Computed values

Rh2BaB2 (I4/mmm, no. 139), (101)-oriented surface, 7.3 Å thick layer / hybrid DFT (HSE06) / computed band gap 0.00 eV
ZrTiTa2Ge2 (Cmcm) / DFT-PBEsol / computed band gap 0.00 eV
Ta2NbW3Mo6 (Immm), (001) surface, 6.7 Å film / HSEsol / computed band gap 0.00 eV
ordered CuCNSe0.5S0.5 (Pm, no. 6) / GW (G0W0@HSE06) / computed band gap 3.51 eV
Al2NP (R3m) / LAK / computed band gap 0.34 eV
V2Sc (I4/mmm, no. 139), (110)-oriented surface, 11.2 Å thick layer / MS-PBEl / computed band gap 0.00 eV
MgRb2I4 (I4/mmm, no. 139) / hybrid DFT (HSE06) / computed band gap 3.55 eV
ordered Al0.8Ga0.2P0.6As0.4 (Cm, no. 8) / hybrid DFT (HSE06) / computed band gap 1.89 eV
Al3CuSc2YGe2 (Amm2, no. 38), (110)-oriented surface, 7.6 Å thick layer / v2-sregTM / computed band gap 0.00 eV
PtCa2As2 (C2/m, no. 12), (001)-oriented surface, 9.6 Å thick layer / DFT-PBEsol / computed band gap 0.00 eV
GaInNAs (R3m, no. 160), (11-20)-oriented surface, 7.4 Å thick layer / HISS / computed band gap 1.14 eV
AlGa2Pt2 (P-3m1, no. 164), (0001)-oriented surface, 10.3 Å thick layer / rev-vdW-DF2 / computed band gap 0.00 eV
Ti6In2N (P-3m1), (10-10) surface, 20.4 Å film / DFT (r2SCAN) / computed band gap 0.00 eV
Cu7Zn2Ga2 (Imm2), (010) surface, 10.8 Å film / DFT (r2SCAN) / computed band gap 0.00 eV
Zr6NO2 (Pnnm, no. 58), (001)-oriented surface, 4.9 Å thick layer / hybrid DFT (HSE06) / computed band gap 0.00 eV
ZnPtHfMg (F-43m, no. 216), (110)-oriented surface, 4.5 Å thick layer / hybrid DFT (HSE06) / computed band gap 0.00 eV
Y8CoIr3Pd2 (Pm) / HISS / computed band gap 0.00 eV
V2TaN3 (R32, no. 155) / DFT-PBEsol / computed band gap 0.00 eV
CaRh2Si2 (I4/mmm) / hybrid DFT (HSE06) / computed band gap 0.00 eV
ZnPt7Si2 (I4/mmm, no. 139), (100)-oriented surface, 7.9 Å thick layer / DFT (r2SCAN) / computed band gap 0.00 eV
RhKSe2 (R3m, no. 160), (11-20)-oriented surface, 7.7 Å thick layer / hybrid DFT (HSE06) / computed band gap 1.16 eV
lead(II,IV) oxide (Pb3O4) (Pbam, no. 55), (100)-oriented surface, 13.6 Å thick layer / HISS / computed band gap 2.69 eV [measured: bulk Pb3O4 (red lead, P42/mbc): band gap = 2.25 eV]
Ba3GeO (Pnma, no. 62), (001)-oriented surface, 11.2 Å thick layer / HISS / computed band gap 0.31 eV [measured: Ba3GeO (Pnma): optical gap = 0.58 eV (at an unstated temperature, by diffuse reflectance, on a polycrystal)]
Ge2O3 (R-3, no. 148), freestanding sheet, 2 monolayers / hybrid DFT (HSE06) / computed band gap 4.29 eV
PdCa3, (010)-oriented slab, thickness of about 10 Å, with substitution of the outermost Ca by Sr / hybrid DFT (HSE06) / computed band gap 0.00 eV
Al4CuMo (P4/mmm, no. 123), (101)-oriented surface, 10.1 Å thick layer / r2SCAN+SOC / computed band gap 0.00 eV
PdZrSc2 (P4/mmm, no. 123), (110)-oriented surface, 9.3 Å thick layer / HISS / computed band gap 0.00 eV
AgCu5O2 (Cm, no. 8) / BEEF-vdW / computed band gap 0.00 eV
EuGa2Al2 (I4/mmm), (100) surface, 4.2 Å film / hybrid DFT (HSE06) / computed band gap 0.00 eV
La5RuSe4 (I4/m), (110) surface, 13.4 Å film / hybrid DFT (HSE06) / computed band gap 0.00 eV
KLiO (Cmce), (110) surface, 12.8 Å film / HISS / computed band gap 3.08 eV
SnFBr (P21/m, no. 11) / hybrid DFT (HSE06) / computed band gap 3.32 eV